Calculations on In2SeS [No. 187] with HSE06@PBE yield a calculated E_gap of 1.07 eV. Calculations on PbZrO3 [No. 99] with HSE06@PBE yield a calculated minimum direct band gap of 3.741 eV. With PBEsol, we obtain for a two-dimensional crystal of ZrPbPBr (+1.6% biaxial strain in its plane) an average DOS within approximately ±0.2 eV of the Fermi level of 0.422 states/eV per atom, a strain energy of 3.315 meV atom⁻¹ and an average in-plane stress (tensile positive) of 1.344 N/m. With optB88-vdW, we obtain for CaTi4O8 [No. 166] a maximum atom-resolved spin moment of 0.454 μ_B. Calculations on Cr4N [No. 215] with revPBE yield an average DOS within approximately ±0.2 eV of the Fermi level of 1.530 states/eV per atom. Calculations on a two-dimensional crystal of Sb2Se2Te (+2.25% biaxial strain in its plane) with r2SCAN (remark: doubtful) yield a conduction band minimum below the vacuum level of 5.03 eV. With HSE06@PBE, we obtain for ZnInAlS4 [No. 82] (on the lattice of ZnGaAlS4) a calculated minimum direct band gap of 3.451 eV. With PBEsol, we obtain for ZrTiS4 [No. 119] (+2% biaxial strain in the (110) plane) an out-of-plane strain normal to (110) of -1.602 %. Calculations on a two-dimensional crystal of SnSeTe with r2SCAN yield a conduction band minimum below the vacuum level of 5.24 eV. With PBEsol, we obtain for Cs2K3NaO2Te [No. 115] an enthalpy of formation of -1.02 eV/atom. Calculations on YInO3 [No. 155] with MACE-MPA-0+D3(BJ) (machine-learned potential) yield an enthalpy of formation of -2.75 eV/atom. With PBE, we obtain for GeSi4C5 [Imm2] a D_calc of 3.734 g/cm³, a mean nearest-neighbor separation of 1.904 Å, a lattice constant a of 3.135 Å, a b-axis lattice constant of 15.68 Å, a cell length c of 4.433 Å and a mean bond length between the Ge site and its 4 nearest neighbours of 1.985 Å. With revPBE, we obtain for smithsonite (ZnCO3) [R-3c] a mean atomic volume of 10.1 Å^3/atom. As measured, it has a volume of 9.39 Å³/atom (diffraction). Calculations on W2MoS3Se3 [No. 8] (-1.6% biaxial strain in the (001) plane) with GFN1-xTB (tight binding) yield a strain energy of 4.306 meV atom⁻¹ and an average in-plane normal stress (+ tensile, − compressive) of -2.529 GPa. With SevenNet-0 (machine-learned potential), we obtain for Li3P [No. 225] a shear modulus (VRH average) of 22.13 GPa, a Hill-averaged Young's modulus of 55.05 GPa, an elastic stiffness c11 of 40.44 GPa, an elastic stiffness c12 of 33.53 GPa, an elastic stiffness c44 of 58.25 GPa and a Poisson's ratio ν_H in the Hill approximation of 0.244. Calculations on ilmenite-type LiNbO3 with PBE yield a frequency of the lowest Γ-point optical mode (negative values denote imaginary frequencies) of 163.2 1/cm.